When MoZrN [P31m] is calculated with PBEsol, the elastic constant C33 is 419.5 GPa, the elastic constant C44 is 137.3 GPa, the Poisson's ratio (Hill average) is 0.268, the longitudinal speed of sound in a polycrystal is 7.245 km/s, the transverse speed of sound in a polycrystal is 4.081 km/s and the elastic Debye temperature is 568.1 K.
When Ba$_4$Se$_3$SI$_4$ [C2] is calculated with PBEsol, the longitudinal speed of sound in a polycrystal is 2.616 km/s, the transverse speed of sound in a polycrystal is 1.356 km/s and the elastic Debye temperature is 135.7 K.
When GaLi$_3$ [Fm$\bar{3}$m] ((110) plane strained biaxially by -2.4%) is calculated with PET-OMat-S (machine-learned potential), the volume is 15 Å³/atom.
We ran MS1 on HfSc$_2$Se$_4$ [Cmmm] and found that its density of states within about 0.2 eV of the Fermi level is 0.468 states/eV per atom.
When HgLi$_2$Te$_2$ [I4/mmm] is calculated with r2SCAN, the mean electron effective mass is 0.23 m_e.
We ran PET-OMAD-S (machine-learned potential) on GaRh$_2$LaGe [I4mm] and found that its volume is 18 Å³/atom.
We ran HSE06 on MoC [Cmcm] (under an applied pressure of 4 GPa) and found that its density of states within about 0.2 eV of the Fermi level is 0.374 states/eV per atom and its mean Fermi velocity is 7.399 10⁵ m/s.
When Ir$_2$VNb [P4/mmm] is calculated with PET-OMat-S (machine-learned potential), the volume is 15 Å³/atom.
When Sb$_2$S$_2$Se [R$\bar{3}$m] ((0001) plane strained biaxially by -1.5%) is calculated with TASK, the calculated smallest direct gap is 1.214 eV. In the lab, Sb2S2Se (alloy, Pnma) shows a band gap of 1.42 eV (film, optical transmission).
We ran r²SCAN+rVV10 on YZn3Cu2 [Cmmm] and found that its volume is 16 Å³/atom.
We ran r2SCAN on Y$_4$CdSe$_7$ [Cm] (with the lattice vectors of MgY$_4$Se$_7$) (remark: without LO-TO splitting) and found that its highest zone-center phonon frequency is 227 cm-1.
When ZnGeP$_2$ [I$\bar{4}$2d] (with the lattice vectors of ZnGeAs$_2$) is calculated with LDA (remark: without LO-TO splitting), the highest zone-center phonon frequency is 330 cm-1. Experimentally, unstrained ZnGeP2 (I-42d) has a highest zone-centre phonon of 399 cm⁻¹ (optical phonon spectroscopy).
When Rh$_2$Re [Cmcm] (under an applied pressure of 2.5 GPa) is calculated with r2SCAN, the lattice constant a is 2.696 Å, the lattice constant b is 14.16 Å, the lattice constant c is 4.331 Å, the density is 15.75 g/cm³, the mean distance to the nearest neighbour is 2.656 Å and the shortest distance from Rh to its first shell of neighbours is 2.640 Å.
When Mg2HfZr7Zn2 [I4mm] (+3% uniaxial strain along [001], other dimensions held) is calculated with r2SCAN, the mean distance to the nearest neighbour is 3.039 Å, the shortest distance from Hf to its first shell of neighbours is 2.913 Å and the longest distance from Hf to its first shell of neighbours is 3.219 Å.
When Ta$_2$Cr$_2$C$_3$ [C2/m] ((010) plane strained biaxially by +3%) is calculated with SevenNet-l3i5 (machine-learned potential), the volume is 11 Å³/atom.
When HfS [P6$_3$/mmc] (with the lattice vectors of TiS) is calculated with PBEsol, the density of states within about 0.2 eV of the Fermi level is 0.358 states/eV per atom and the mean Fermi velocity is 4.877 10⁵ m/s.
We ran MS-PBEl on Zr$_3$MgAs [Pm$\bar{3}$m] and found that its volume is 25 Å³/atom.
When Mg4TiAg [P4/mmm] is calculated with PBEsol, the formation energy is 0.0 eV/atom.
We ran PBEsol on TiZrBa$_2$O$_6$ [Fm$\bar{3}$m] (+0.75% axial strain in the [111] direction) (remark: without LO-TO splitting) and found that its highest zone-center phonon frequency is 774 cm-1.
When In$_3$ScO$_6$ [R3] is calculated with r²SCAN+rVV10, the calculated smallest direct gap is 2.902 eV.
We ran DD-RSH-CAM on HfS$_3$ [P2$_1$/m] (+3% strain along the [100] axis, no transverse cell relaxation) and found that its calculated band gap is 2.2 eV. In experiments on unstrained HfS3 (ZrSe3 type, P21/m), the optical gap is 1.95 eV (diffuse reflectance spectroscopy).
We ran PBEsol on CrSe2 [Pa-3] and found that its net magnetic moment is 0.7 μB/atom.
We ran r2SCAN on SnGe$_2$ [I4$_1$/amd] (remark: doubtful; metallic, and in good metals electrons carry most of the heat; the lattice part leaves out scattering by electrons, so may be too high) and found that its lattice thermal conductivity along the c axis at 300 K is 23.50 W/(m K).
When InB2P3 [P3m1] is calculated with HISS, the density of states within about 0.2 eV of the Fermi level is 0.155 states/eV per atom.